{"compound": "KRhSe2", "space_group": "P-3m1", "method": "PET-OMat-S (machine-learned potential)", "softest optical mode frequency at q = 0 (negative if unstable) [cm^-1]": 90.87, "orientation-averaged phonon thermal conductivity at 300 K [W/m·K]": 6.418, "κL perpendicular to c at 300 K [W/m·K]": 8.617, "κL,c(300 K) [W/m·K]": 2.020, "average κL at 300 K (isotopically pure) [W/m·K]": 6.579}
{"compound": "IrPdCuAl", "space_group": "F-43m", "system": "under uniaxial strain of -0.5% in the [110] direction", "method": "MACE-MPA-0 (machine-learned potential)", "energy relative to the unstrained structure [meV/atom]": 0.179, "uniaxial stress (tension positive) [GPa]": -0.833}
{"compound": "ZrTi2S2Se4", "space_group": "C2/m", "method": "HSE06", "calculated E_gap [eV]": 0.42}
{"compound": "bct silicon", "space_group": "I4/mmm", "system": "uniaxial [001] strain of +1.5%, laterally clamped", "method": "CHGNet 0.3.0 (machine-learned potential)", "energy relative to the unstrained structure [meV/atom]": 2.565, "uniaxial stress (tension positive) [GPa]": 2.331}
{"compound": "InAl2N3", "space_group": "P3m1", "system": "biaxial ε∥ = +2.25%, (10-10) plane", "method": "r2SCAN+D4", "remark": "doubtful", "one-third of the trace of the high-frequency dielectric tensor": 5.284, "long-wavelength index of refraction (isotropic average)": 2.299}
{"compound": "Ag2InGaSe4", "space_group": "I-4", "method": "PBE0", "softest optical mode frequency at q = 0 (negative if unstable) [cm^-1]": 30.59}
{"compound": "TaTi2Ni6Al3", "space_group": "Immm", "method": "PBEsol", "calculated E_gap [eV]": 0.00}
{"compound": "In2GaAl3Sb6", "space_group": "P31m", "method": "SevenNet-l3i5 (machine-learned potential)", "elastic constant C44 [GPa]": 13.59, "Voigt-Reuss-Hill Poisson ratio ν_VRH": 0.328, "empirical Vickers hardness estimate [GPa]": 2.437, "polycrystalline longitudinal sound velocity [km s⁻¹]": 3.625, "transverse sound velocity vt of the polycrystalline aggregate [km s⁻¹]": 1.833, "Debye temperature from elastic constants [K]": 192.7}
{"compound": "Sr2SnO2S2", "space_group": "C2/m", "method": "r²SCAN", "atomic volume [Å3/atom]": 20.0}
{"compound": "La3P2Te", "space_group": "Immm", "method": "OFR2", "enthalpy of formation [eV/atom]": -1.77}
{"compound": "Cd3Hg3Se2S4", "space_group": "Cm", "method": "MS1", "remark": "doubtful: it includes the strain energy of another functional's geometry", "enthalpy of formation [eV/atom]": -0.37}
{"compound": "MoSeTe", "space_group": "P-3m1", "system": "with the lattice vectors of ZrSeTe", "method": "r2SCAN+rVV10", "remark": "without LO-TO splitting", "highest-frequency Γ mode without LO–TO splitting [cm^-1]": 193}
{"compound": "WTiSiGe3", "space_group": "C2", "method": "HSE12+SOC", "calculated E_gap [eV]": 0.00}
{"compound": "La6Sb3Se2S", "space_group": "C2/m", "system": "+1.5% uniaxial strain along [010]", "method": "r²SCAN", "remark": "without LO-TO splitting", "highest-frequency Γ mode without LO–TO splitting [cm^-1]": 194}
{"compound": "K2MgGeSe2S2", "space_group": "C2", "method": "vdW-DF2", "me* [m_e]": 0.72}
{"compound": "La2CCl", "space_group": "R-3m", "method": "LAK", "electronic density of states near the Fermi level (within about 0.2 eV) [states/eV per atom]": 0.418, "average Fermi velocity [10⁵ m/s]": 4.624}
{"compound": "Cs5H3F2", "space_group": "C2/m", "system": "biaxial ε∥ = +1.2%, (001) plane", "method": "PBEsol", "calculated E_gap [eV]": 2.74}
{"compound": "MnCoPtAl", "space_group": "F-43m", "method": "PBEsol", "Debye temperature from elastic constants [K]": 395.6}
{"compound": "FeGe2 (iron digermanide)", "space_group": "P4_2/mnm", "method": "LAK", "calculated E_gap [eV]": 0.46, "experiment": "FeGe2 (I4/mcm): band gap = 0 eV (metallic, no gap)"}
{"compound": "NaKSe", "space_group": "R-3m", "method": "SCAN", "remark": "doubtful: it includes the strain energy of another functional's geometry", "enthalpy of formation [eV/atom]": -0.81}
{"compound": "α-mercuric sulfide", "method": "revPBE0", "calculated E_gap [eV]": 3.02, "experiment": "band gap = 2.1 eV (red form)"}
{"compound": "TiSnPtS6", "space_group": "P3m1", "system": "shear strain of +5.4% between the [1-100] and [11-20] directions", "method": "optB88-vdW", "remark": "doubtful: the cells may differ in a second way, such as a distortion that only some of them made, so their differences needn't come from the stated change", "calculated E_gap [eV]": 0.22}
{"compound": "Hf2RuAu", "space_group": "Fm-3m", "method": "optB88-vdW", "elastic constant C44 [GPa]": 48.90, "Voigt-Reuss-Hill Poisson ratio ν_VRH": 0.429}
{"compound": "Cs2MgCdBr6", "space_group": "Fm-3m", "method": "mBEEF", "me* [m_e]": 0.27}
{"compound": "TiTa2Nb2", "space_group": "C2/m", "method": "PET-OMAD-S (machine-learned potential)", "modulus of rigidity (Hill average) [GPa]": 23.66, "modulus of elasticity (Hill average) [GPa]": 67.39, "Voigt-Reuss-Hill Poisson ratio ν_VRH": 0.424, "polycrystalline longitudinal sound velocity [km s⁻¹]": 3.963, "transverse sound velocity vt of the polycrystalline aggregate [km s⁻¹]": 1.441, "Debye temperature from elastic constants [K]": 188.2}
{"compound": "LaPdAs", "space_group": "I4_1md", "method": "r2SCAN+rVV10", "enthalpy of formation [eV/atom]": -1.36}
{"compound": "CdCN2", "space_group": "R-3m", "system": "+3.6% shear strain between [11-20] and [1-100]", "method": "LDA", "remark": "without LO-TO splitting", "highest-frequency Γ mode without LO–TO splitting [cm^-1]": 2057}
{"compound": "BeAg2Br4", "space_group": "I-42m", "method": "r²SCAN", "density [g cm⁻³]": 4.376, "average distance from each atom to its closest neighbor [Å]": 2.340, "a [Å]": 6.204, "lattice constant c [Å]": 10.73, "average nearest-neighbor distance at the 4-coordinate Ag site [Å]": 2.698}
{"compound": "Li2Ag2TiSe4", "space_group": "C222", "method": "PBEsol", "softest optical mode frequency at q = 0 (negative if unstable) [cm^-1]": -146.9}
{"compound": "cubic perovskite strontium ferrate(IV)", "system": "biaxial ε∥ = +3%, (110) plane", "method": "HSE06", "magnetic moment per atom [μB per atom]": 0.80, "experiment": "unstrained SrFeO3 (Pm-3m): saturation moment per atom = 0.7 μB (in a saturating field, 4 K, pulsed-field magnetization along [111])"}
{"compound": "K2CdGeS4", "space_group": "I-4", "method": "r²SCAN", "remark": "without LO-TO splitting", "highest-frequency Γ mode without LO–TO splitting [cm^-1]": 384}
{"compound": "Mg5SSe4", "space_group": "R3m", "method": "r²SCAN", "enthalpy of formation [eV/atom]": -1.50}